Calculated properties

HfNbCSn in P3̄m1
functional: DFT (r2SCAN)
volume per atom: 16.6 Å³/atom

RuAl2 in Cmcm
functional: vdW-DF2
calculated bandgap: 0.00 eV
measured: RuAl2 (Fddd): band gap = 0.3 eV (polycrystal, 95% dense, Arrhenius fit of resistivity above 500 K)

Ti₂ZnGa in P4/mmm, +3.6% biaxial strain in the (001) plane
functional: PET-OMat-S (machine-learned potential)
E_strained − E_unstrained: 10.14 meV atom⁻¹
average in-plane stress (tensile positive): 3.121 GPa

Hg2Zn5S7 in I-4m2
functional: HSE12s+SOC
electron band mass: 0.21 m_0

Mg₂Sc₂Hf in I4/mmm
functional: DFT (PBEsol)
formation energy from the elements: -0.04 eV per atom

Sc4AsTeSe3 in P-1, P-1 order with 44% unlike pairs
functional: hybrid DFT (HSE06)
calculated bandgap: 0.00 eV

CuNiO₂ in R3̄m
functional: DFT (PBEsol)
volume per atom: 10.1 Å³/atom

hexagonal cadmium sulfide, -2% biaxial strain in the (10-10) plane
functional: MACE-MPA-0 (machine-learned potential)
volume per atom: 25.9 Å³/atom
measured: unstrained CdS (P63mc): volume = 25.12 Å³/atom (diffraction)

Mo₃Pd₅ in Pmm2
functional: PET-OMat-S (machine-learned potential)
formation energy from the elements: -0.03 eV per atom

C40 tantalum disilicide, +1% uniaxial strain along [11-20]
functional: MACE-MPA-0 (machine-learned potential)
volume per atom: 14.5 Å³/atom
measured: unstrained TaSi2 (P6422): volume = 14.47 Å³/atom (diffraction)

FePtNi4 in C2/m, +3.6% shear strain between [001] and [010]
functional: BEEF-vdW
magnetic moment: 0.94 μ_B/atom

ScTi₂Cr₃ in P4/mmm
functional: rMS-RPBEl
remark: doubtful
density of electronic states g(E) within roughly 0.4 eV on either side of the Fermi level: 0.868 states/eV per atom
largest on-site spin moment: 3.030 Bohr magnetons

ordered In₀.₅Sc₀.₅N in Pmc2₁
functional: DFT (r2SCAN)
hole effective mass (harmonic mean over directions): 1.616 m_0
GH: 47.45 GPa
Young's modulus (Voigt–Reuss–Hill average): 128.0 GPa
polycrystalline Poisson's ratio ν (Hill average): 0.349
polycrystalline longitudinal sound velocity: 6.281 km/s

C₈H₁₈N₂O₄ in C2/m, at 4 GPa
functional: rVV10
remark: doubtful
hole effective mass (harmonic mean over directions): 2.239 m_0

Sc₂SbS in R3̄m, on the lattice of Sc2BiS
functional: hybrid DFT (HSE06)
density of electronic states g(E) within roughly 0.2 eV on either side of the Fermi level: 0.376 states/eV per atom
mean magnitude of the group velocity on the Fermi surface: 5.740 10⁵ m/s

Mg3LaZr2 in P4/mmm
functional: rVV10
density of electronic states g(E) within roughly 0.2 eV on either side of the Fermi level: 1.139 states/eV per atom